Calculated properties

α-LiAlO2 (R-3m) was studied in HSE06 hybrid DFT, where its calculated minimum direct band gap equals 8.56 eV.
Yb2CH2 (#164) was studied in the Hubbard-I limit (on PBEsol, with multiplets scaled to measurement), where its ΔCT (occupied bands → 4f states) equals 2.1 eV and its lanthanide valence in the Hubbard-I approximation equals 3.
RbCu2O2F (I41md) was studied in r2SCAN meta-GGA, where its E_f equals -1.3 eV/atom.
Ba3VO6B (#2) was studied in r²SCAN+U, where its ρ_calc equals 5.20 g/cc and its energy relative to competing phases equals 33 meV atom⁻¹.
UFeCsO5 (#164) was studied in DFT (PBEsol), where its net magnetization equals 0.0 μB per atom.
Within r2SCAN meta-GGA, W2EuNaO6 (#44) is found to have a ρ_calc of 8.78 g/cc, an energy relative to competing phases of 101 meV atom⁻¹, an E_coh per atom of 6.06 eV/atom and a total density of states (TDOS) at EF of 0.28 per eV per atom.
Within DFT (PBE), GaPd3 (#62) is found to have an E_f of -0.5 eV/atom.
Within r²SCAN+rVV10, FeY7I12 (#148) is found to have an E_f of -1.4 eV/atom.
ScLaSe3 (#62) was studied in HSE06 hybrid DFT, where its calculated minimum direct band gap equals 2.25 eV, its ρ_calc equals 5.41 g/cc and its energy relative to competing phases equals -15 meV atom⁻¹.
TaBaSe3 (#194) was studied in r²SCAN+rVV10, where its E_f equals -1.5 eV/atom.
Al3Cu5La (#63) was studied in r2SCAN meta-GGA, where its E_f equals -0.2 eV/atom.
NbTl2KTe4 (#121) was studied in r²SCAN+rVV10, where its ρ_calc equals 6.05 g/cc, its energy relative to competing phases equals 21 meV atom⁻¹ and its E_coh per atom equals 3.38 eV/atom.
Within r²SCAN+U, Ni4O5 (C2/m) (remark: the magnetic order is undecided) is found to have a net magnetization of 0.0 μB per atom.
Within DFT (PBE), Ag2MgSr (#225) is found to have a net magnetization of 0.0 μB per atom.
Within r2SCAN meta-GGA, IrPtK2Te4 (#164) is found to have a bulk modulus B0 of 46 GPa.
Within r2SCAN meta-GGA, ordered Cs0.5Rb1.5CuP (#6) is found to have a cell volume per atom of 30 Å³ per atom.
Within diffusion Monte Carlo on cohesion (with LDA's fixed nodes), Mg3SbN (Pm-3m) is found to have a DMC cohesive energy of 3.12 eV/atom.
Within r2SCAN meta-GGA, Pt2MnLi2 (#139) is found to have a net magnetization of 0.0 μB per atom.
SnFe3Sr4O12 (#148) was studied in r²SCAN+U, where its E_f equals -2.3 eV/atom.
Within r²SCAN+U, FeKO2 (#92) is found to have a calculated minimum direct band gap of 3.58 eV.
Mo2NaO4 (#2) was studied in r2SCAN meta-GGA, where its ρ_calc equals 5.52 g/cc, its energy relative to competing phases equals -14 meV atom⁻¹ and its E_coh per atom equals 5.43 eV/atom.
As measured, SrCd2P2 (P-3m1) has a band gap of 1.29 eV (a direct gap, at 298 K, by photoluminescence, on a powder). SrCd2P2 (P-3m1) was studied in HSEsol, where its calculated electronic band gap equals 1.5 eV.
Within r²SCAN+U, Mn5ZrSi8O24 (P4/nbm) (remark: the magnetic order is undecided) is found to have a net magnetization of 0.6 μB per atom.
In experiments on BaCO3 (Pnma), the density is 4.28 g/cm³ (γ (orthorhombic)). Within r²SCAN+rVV10, aragonite-type BaCO3 is found to have a ρ_calc of 4.40 g/cc, an energy relative to competing phases of -390 meV atom⁻¹ and an E_coh per atom of 6.19 eV/atom.